In the lab, unstrained HfSiO4 (I41/amd) shows a volume of 10.73 Å³/atom (diffraction). According to r²SCAN, hafnium silicate in P-6m2, hexagonal (ε_biax = -2% in the (10-10) plane) has a volume of 22.6 Å³/atom.
At the SevenNet-l3i5+D3(BJ) (machine-learned potential) level, Pt2S6Sn in P-31m, trigonal (ε_biax = +1% in the (0001) plane) shows a volume of 19.8 Å³/atom.
According to MACE-MPA-0 (machine-learned potential), FeMnNi2 in Imm2, orthorhombic has a volume of 11.6 Å³/atom.
According to MACE-MPA-0 (machine-learned potential), VFeC in P3m1 has a volume of 10.0 Å³/atom.
According to GGA-PBE, ordered Sn0.5GeSi1.5N4 in Pm, monoclinic (ε_biax = +1.2% in the (010) plane) has a volume of 12.4 Å³/atom.
At the r²SCAN level, AlKO6Zr2 in Fm-3m, cubic shows a volume of 14.0 Å³/atom.
According to PET-OMAD-S (machine-learned potential), ordered Hf0.5Zr0.5TiMoN3 in Pm, monoclinic (ε_biax = +2% in the (001) plane) has a volume of 10.5 Å³/atom.
At the PET-MAD-S 1.6 (machine-learned potential) level, ordered InP0.25As0.75 in Pmm2, orthorhombic (ε_biax = -2.4% in the (001) plane) shows a volume of 27.1 Å³/atom.
At the SCAN level, CN3Zr4 in Pm-3m, cubic shows a volume of 12.3 Å³/atom.
At the MACE-MPA-0 (machine-learned potential) level, Al2GaIn3N6 in Cm, monoclinic (ε_biax = +1% in the (100) plane) shows a volume of 13.5 Å³/atom.
According to GGA-PBEsol, GeSc2SeTe3 in Imm2, orthorhombic (-0.75% uniaxial deformation along [001]) has a volume of 26.4 Å³/atom.
At the GGA-PBEsol level, ordered AlP0.5As0.5 in Cc, monoclinic shows a volume of 21.7 Å³/atom.